{"formula": "ordered Cd0.5Mg0.5Se", "sg": "P3m1, no. 156", "xc": "PBEsol", "average volume per atom [Å^3/atom]": 27}
{"formula": "GaSn3", "sg": "Fm-3m, no. 225", "xc": "PBE", "ρ [g/cm³]": 6.847, "average nearest-neighbor distance ⟨dNN⟩ [Å]": 3.225, "cell parameter a [Å]": 7.448, "average of the 8 shortest interatomic distances from the Sn site [Å]": 3.225}
{"formula": "Zr6NbGeO16", "sg": "C2, no. 5", "xc": "MACE-MPA-0 (machine-learned potential)", "lowest zone-center optical phonon frequency (negative if imaginary) [cm⁻¹]": 65.08}
{"formula": "SnHgSTe", "sg": "R3m", "xc": "MACE-MPA-0 (machine-learned potential)", "remark": "without LO-TO splitting", "highest phonon wavenumber at q = 0 (without LO–TO splitting) [cm⁻¹]": 178}
{"formula": "Ni", "sg": "Fm-3m", "xc": "PW91", "D(E) averaged from about 0.2 eV below to about 0.2 eV above EF [states/eV per atom]": 1.666, "mean Fermi speed [10⁵ m/s]": 2.847, "spin polarisation near the Fermi level [%]": -79.30, "largest local magnetic moment (spin contribution) [Bohr magnetons]": 0.696, "intraband plasma frequency ωp (isotropic average) [eV]": 7.048, "bulk resistivity × MFP, directional mean [10⁻¹⁶ Ω m²]": 4.182, "measured": "ordered moment = 0.6 μB (for Ni, reduced to saturation at 0 K), plasma energy = 4.9 eV; Ni (Fm-3m): product of resistivity and mean free path = 18.3 10⁻¹⁶ Ω m² (film, 295 K, by Fuchs' model, Fuchs-Sondheimer fit of resistivity against thickness)"}
{"formula": "Mn6IrCoN2", "sg": "Fm-3m, no. 225", "xc": "SevenNet-l3i5 (machine-learned potential)", "lowest zone-center optical phonon frequency (negative if imaginary) [cm⁻¹]": -65.34}
{"formula": "CuCoO2", "sg": "P4/mmm, no. 123", "xc": "PBEsol", "remark": "not the ground state; doubtful: it includes the strain energy of another functional's geometry", "formation energy from the elements [eV/atom]": -0.6}
{"formula": "Nb2MoO6", "sg": "P4_2/mnm, no. 136", "xc": "PBEsol", "D(E) averaged from about 0.4 eV below to about 0.4 eV above EF [states/eV per atom]": 0.396}